When orthorhombic CaB2C6 (Amm2) is calculated with r2SCAN+rVV10, the volume is 11.3 Å³/atom. We ran r²SCAN on B33 ZrAl and found that its volume is 19.6 Å³/atom. We ran HSE06+D3 on orthorhombic Hg2Ge2AsP3 (Cmm2) and found that its volume is 22.2 Å³/atom. When rhombohedral HgGa4Sb4Te (R3m) is calculated with HSEsol, the volume is 29.1 Å³/atom. We ran r2SCAN+rVV10 on tetragonal Ba2TaS4 (I4/mmm) and found that its volume is 25.7 Å³/atom. When orthorhombic YBO3 (Cmcm) is calculated with r²SCAN, the volume is 10.9 Å³/atom. As measured, YBO3 (Cmcm) has a volume of 10.89 Å³/atom (diffraction). We ran r²SCAN on Sc3Ru2Au (P4/mmm) and found that its volume is 17.2 Å³/atom. When tetragonal SrHfN2 (P4/nmm) is calculated with r2SCAN+rVV10, the volume is 16.5 Å³/atom. We ran r²SCAN on orthorhombic Ho3CoO6 (Cmc2_1) and found that its volume is 13.0 Å³/atom. When orthorhombic Ba4In2Te2Se5 (Imm2) is calculated with r²SCAN, the volume is 42.0 Å³/atom. When orthorhombic ScHfSi2 (Amm2) is calculated with r²SCAN, the volume is 17.4 Å³/atom. We ran r²SCAN on cubic Sc3CBi (Pm-3m) and found that its volume is 19.0 Å³/atom.